DFT results

Compound; Space group; System; Method; Remark; Result; measured
wakefieldite-(Nd) (NdVO4); -; -; DFT (PBEsol); -; mean atomic volume 14.3 Å³/atom; volume = 14.39 Å³/atom (diffraction)
rock-salt HfN; -; -; B3LYP; -; formation energy -1.68 eV/atom; formation enthalpy = -373.6 kJ/mol (298.15 K)
Mn3O4; I41/amd, #141; -; DFT (PBE); -; mean atomic volume 11.3 Å³/atom; volume = 11.22 Å³/atom (diffraction)
Cs2ZnSn3Se8; P212121; -; r2SCAN, corrected for spin-orbit coupling; -; formation energy -0.81 eV/atom; -
Cd2SiO4; Fddd; -; B3LYP; -; mean atomic volume 13.0 Å³/atom; -
BeSO4; I-4, #82; -; PET-MAD (a learned potential that was trained on r2SCAN), at its own relaxed structure and not DFT's; -; formation energy -1.99 eV/atom; formation enthalpy = -288.05 kcal/mol (α, 298 K)
NbRh3; Pm-3m, #221; -; r2SCAN meta-GGA; -; a 3.866 Å; a = 3.857 Å (diffraction)
rutile OsO2; -; -; r2SCAN+rVV10; -; formation energy -1.09 eV/atom; formation enthalpy = -294.6 kJ/mol (tetragonal, 298 K)
spinel CuRh2S4; Fd-3m; -; revTPSS; -; net magnetization 0.00 μ_B/atom; -
half-Heusler HoNiSb; -; -; rVV10; 4f levels left out; calculated energy band gap 0.28 eV; band gap = 0.15 eV (thermal activation gap)
AlB2-type MnB2; P6/mmm, #191; -; DFT-LDA; -; formation energy -0.28 eV/atom; formation enthalpy = -94.2 kJ/mol (298 K)
tolbachite (CuCl2); C2/m; -; PBE0; -; calculated energy band gap 3.80 eV; -
chalcopyrite CdGeAs2; I-42d, #122; -; r2SCAN meta-GGA; -; "a 5.980 Å; lattice parameter c 11.310 Å"; a = 5.943, c = 11.217 Å (tetragonal)
double hexagonal close-packed La; -; -; DFT-LDA; -; net magnetization 0.00 μ_B/atom; -
CuAlTe2; I-42d; -; HSE06+D3; -; calculated energy band gap 2.26 eV; band gap = 2.06 eV
strontiofluorite (SrF2); -; -; PET-OMat (a learned potential that was trained on PBE), at its own relaxed structure and not DFT's; -; mean atomic volume 16.8 Å³/atom; volume = 16.26 Å³/atom (diffraction)
α-FeP4; P21/c, #14; -; r2SCAN+D3; -; mean atomic volume 14.2 Å³/atom; FeP4 (C2221): volume = 14.13 Å³/atom (diffraction)
FeSi-type ReSi; -; -; r2SCAN+D4; -; a 4.757 Å; a = 4.775 Å (FeSi type)
La5Ge3; P63/mcm, #193; -; r2SCAN meta-GGA; -; "a 9.024 Å; lattice parameter c 6.979 Å"; a = 8.96, c = 6.8 Å (hexagonal)
EuGa2Se4; Fddd, #70; -; r2SCAN+D4; -; net magnetization 0.00 μ_B/atom; -
ZrTe3O8; Ia-3, #206; -; revPBE; -; a 11.872 Å; a = 11.308 Å (293 K, diffraction)
TlBiTe2; R-3m, #166; geometry from r2SCAN plus rVV10 nonlocal correlation; G0W0@PBE; -; calculated smallest direct gap 0.69 eV; -
RuO2; Pa-3, #205; -; HSEsol; -; spin contribution to the Ru magnetic moment 1.01 Bohr magnetons; -
rock-salt RbH; -; -; AM05; -; a 6.032 Å; a = 6.037 Å (rock salt, X-ray diffraction)
orthorhombic PdS2; -; -; HSE06+D3; -; formation energy -0.38 eV/atom; formation enthalpy = -81 kJ/mol, or -0.28 eV/atom (298 K, thermochemical tables)
Ni3Sn4; C2/m; -; DFT-LDA; -; "elastic stiffness c33 202 GPa; elastic stiffness c44 73.5 GPa; elastic stiffness c66 55.9 GPa"; -
Th2S3; Pnma; -; DFT (PBE); -; formation energy -1.96 eV/atom; formation enthalpy = -262 kcal/mol (298 K)
Yb; Fm-3m; -; HSE06 hybrid DFT; -; mean atomic volume 43.9 Å³/atom; Yb (P63/mmc): volume = 41.63 Å³/atom (diffraction)
CdSb; Pbca, #61; -; vdW-DF2; -; formation energy -0.05 eV/atom; formation enthalpy = -15.1 kJ/mol (298 K)
CdP4; P21/c, #14; -; AM05; -; mean atomic volume 20.2 Å³/atom; volume = 20.67 Å³/atom (diffraction)
scheelite-type BaWO4; I41/a; -; r2SCAN meta-GGA; -; "a 5.643 Å; lattice parameter c 12.690 Å"; a = 5.64, c = 12.7 Å (tetragonal)
Cs2HgSn3S8; P212121, #19; -; AM05; it relaxed far from the starting structure; mean atomic volume 34.2 Å³/atom; volume = 30.25 Å³/atom (293 K, diffraction)